Simulation summary

We ran MACE-MPA-0 (machine-learned potential) on HoFe3B2 (P6/mmm) and found that its ΔH$_{f}$ is -0.37 eV atom⁻¹. We ran BLYP on wurtzstannite Cu$_{2}$ZnSnS$_{4}$ and found that its electron effective mass is 0.10 mₑ. We ran mBJ on C$_{10}$H$_{22}$ (P$\bar{1}$) (remark: doubtful) and found that its electron effective mass is 1.15 mₑ. We ran BEEF-vdW on Ag$_{3}$Sb$_{2}$ (Ibam) and found that its computed band gap is 0.00 eV. When AuNi$_{4}$ (Immm) is calculated with r2SCAN, the computed band gap is 0.00 eV. When C$_{16}$H$_{14}$IN$_{3}$Se$_{2}$ (P1) is calculated with r2SCAN+D3(BJ) (remark: doubtful), the electron effective mass is 3.64 mₑ. When ordered In$_{0.2}$Al$_{0.8}$As$_{0.2}$P$_{0.2}$Sb$_{0.6}$ (Cm) is calculated with PBEsol (remark: doubtful), the electron effective mass is 0.32 mₑ. We ran SCAN+rVV10 on HfPt$_{2}$Se$_{4}$Te$_{2}$ (Cm) (remark: doubtful: the gap is so narrow that the bands may be crossed or inverted) and found that its computed minimum direct band gap is 0.441 eV. We ran r2SCAN on orthorhombic Bi2Se3 (Pnma) and found that its atomic volume is 29.7 Å^3/atom. When Bi2Se3 (Pnma) is measured, the volume is 28.11 Å³/atom (diffraction). When LiNbO3-type MgTiO3 (R3c) (+1% biaxial strain in the (0001) plane) is calculated with r2SCAN+rVV10 (remark: doubtful), the electron effective mass is 1.92 mₑ. We ran PET-OMat-S (machine-learned potential) on TaRh (P4/mmm) and found that its bulk modulus B$_{0}$ is 226 GPa. We ran r2SCAN on Mn3Co4Ga (P4/mmm) and found that its average DOS within approximately ±0.2 eV of the Fermi level is 0.848 states/eV per atom, its spin polarization ratio near the Fermi energy is 42.90 % and its highest spin magnetic moment among all atomic sites is 3.113 Bohr magnetons. When Cd$_{2}$Sn$_{2}$SiO$_{8}$ (C2/m) (at 10 gigapascals) is calculated with PBEsol (remark: doubtful: the cells may differ in a second way, such as a distortion that only some of them made, so their differences needn't come from the stated change), the hole conductivity effective mass (directional harmonic mean) is 1.726 mₑ. We ran r2SCAN on Sr$_{3}$In$_{2}$Cu$_{2}$O$_{5}$Se$_{2}$ (I4/mmm) and found that its computed minimum direct band gap is 0.630 eV. When C$_{10}$H$_{12}$N$_{2}$O$_{4}$ (P$\bar{1}$) is calculated with HISS+SOC, the computed minimum direct band gap is 5.631 eV and the hole conductivity effective mass (directional harmonic mean) is 1.759 mₑ. When V2Pt2Se5Te3 (P3m1) is calculated with r2SCAN+D3(BJ), the average DOS within approximately ±0.4 eV of the Fermi level is 0.531 states/eV per atom, the spin polarization ratio near the Fermi energy is 66.58 % and the highest spin magnetic moment among all atomic sites is 1.734 Bohr magnetons.